Computed values

Mn3Ga [P-6m2]
functional: r2SCAN
remark: doubtful
density of states within about 0.4 eV of the Fermi energy: 0.977 states/eV per atom
spin polarization around the Fermi energy: -1.98 %
max. atomic spin moment m_s: 2.216 μ_B
experiment: Mn3Ga (D0_22, I4/mmm): ordered moment 3.29 μB (for Mn, 2b site, total magnitude, tilted 21 deg from c-axis, neutron diffraction)

wurtzite cadmium(II) sulfide, (10-10) slab, 7.1 Å thick
functional: HSE06@PBE
E_vac − E_CBM: 4.04 eV
experiment: CdS (P63mc): electron affinity 4.8 eV (single crystal, photoemission)

GaAl4N5 [C2/m], (100) surface, 12.6 Å film
functional: SevenNet-0 (machine-learned potential)
surface energy σ: 3.59 J m-2

ordered Zr0.2Ti0.8N [C2/m, monoclinic], Pb replacing Ti (Pb(Ti)) (site 2 of 2), 1/12 substitution
functional: r2SCAN
ΔE_sub: 8.53 eV

CdZnSe2 [P3m1], (11-20) surface, 4.2 Å film
functional: PBE+D3(BJ)
remark: doubtful: it includes the strain energy of another functional's geometry
surface energy σ: 0.37 J m-2

CuSnO2 [P4mm, tetragonal], free-standing 2D crystal, 3-layer slab
functional: r²SCAN+SOC
remark: doubtful
density of states within about 0.2 eV of the Fermi energy: 0.260 states/eV per atom

ordered Hf0.5Zr0.5S1.5Te0.5 [P3m1, trigonal]
functional: SCAN
remark: doubtful: it includes the strain energy of another functional's geometry
formation energy from the elements: -1.59 eV/atom

niobium diselenide (NbSe2) [P63/mmc, hexagonal]
functional: PBE+D3(BJ)
density of states within about 0.2 eV of the Fermi energy: 0.859 states/eV per atom